Computed values

[PBEsol] Co16Ni2P9 [Cm], short dopant–dopant distance: electronic DOS in a window of about ±0.4 eV centered on the Fermi energy = 0.921 states/eV per atom, spin polarisation near the Fermi level = -43.86 %, net spin magnetic moment per cell = 7.231 μB, largest local spin magnetic moment μ_spin = 1.006 μB, energy change ΔE on forming the pair from isolated defects = -0.176 eV
[PBEsol] Sc5RuAu4 [P4/mmm]: ΔEf = -0.8 eV per atom
[PBEsol] (010)-oriented V2Ti2O7 surface [C2/m], 12.8 Å thick film: electron work function = 4.6 eV
[PBEsol] Pb3O4 [P42/mbc], Ir substituting for Pb (6-fold site), 1 in 12: net spin magnetic moment per cell = 1 μB, largest local spin magnetic moment μ_spin = 0.468 μB
[rVV10] ordered NbWS2.5Se1.5 [P1], As atom occupying a Se lattice site (As_Se) (site 3 of 3), 1 of 6 replaced: electronic DOS in a window of about ±0.4 eV centered on the Fermi energy = 0.590 states/eV per atom
[PET-OMAD-S (machine-learned potential)] Ti3V2C5 [C2/m]: mean atomic volume = 9 Å3/atom
[PBEsol+DMFT] TiTaMo2 [P4mm], neutral Ti antisite on the Mo site (Ti_Mo) (8-fold site), 32-site supercell: highest long-lived on-site d-electron moment in the paramagnetic (PM) phase = 0.188 μB, max. d-shell μ_inst = 1.765 μB
[r2SCAN-L] Zr2TiN2 [C2/m]: electronic DOS in a window of about ±0.4 eV centered on the Fermi energy = 0.444 states/eV per atom
[PBEsol] (100)-oriented HgGeSe surface [Pmn21], 9.7 Å thick film: surface energy γ = 0.3 J/m²
[r2SCAN+rVV10] LTO La2NiO4, Ba atom occupying a La lattice site (Ba_La), 12.5% Ba doping: theoretical energy gap between occupied and unoccupied states = 0.000 eV
[r²SCAN] (110)-oriented CrIr surface [P4/mmm], 9.3 Å thick film (remark: doubtful: the run may have ended in a false, metastable or unconverged electronic or spin state): electron work function = 4.9 eV
[PBEsol] ordered Mg0.5Cd0.5SnO3 [R3]: ΔEf = -1.9 eV per atom
[r²SCAN] PrNiGe2 [Cmcm]: magnetic moment per atom = 0.6 μ_B/atom [observed: saturation moment per atom 0.6375 μB (along b, 5 K, SQUID magnetometry at 5 T along the easy b axis)]
[PBEsol] Si2GeSn [P2/m], (100) surface, 6.7 Å film, hydrogen-capped: ionization energy = 4.3 eV
[r2SCAN+D3(BJ)] CuAs2Se [P3m1], two-dimensional structure, 2 ML: electronic DOS in a window of about ±0.2 eV centered on the Fermi energy = 0.402 states/eV per atom
[HSEsol] YCo3O6 [C2/m], Mn atom occupying a Co lattice site (Mn_Co) (site 1 of 2), 1 of 9 replaced: theoretical energy gap between occupied and unoccupied states = 2.433 eV, net spin magnetic moment per cell = 4 μB, largest local spin magnetic moment μ_spin = 3.723 μB